* MgZn2O3 (magnesium zinc oxide) (P3m1): HSE06@PBE theoretical smallest direct gap 2.948 eV; vs experiment: MgZn2O3 (alloy, P63mc): band gap 3.99 eV (film, optical transmission)
* Mg-La compound Mg7La (P4/mmm), (001)-plane biaxial strain: -2%: PBE+SOC (remark: doubtful: it includes the strain energy of another functional's geometry) energy relative to the unstrained cell 5.940 meV/atom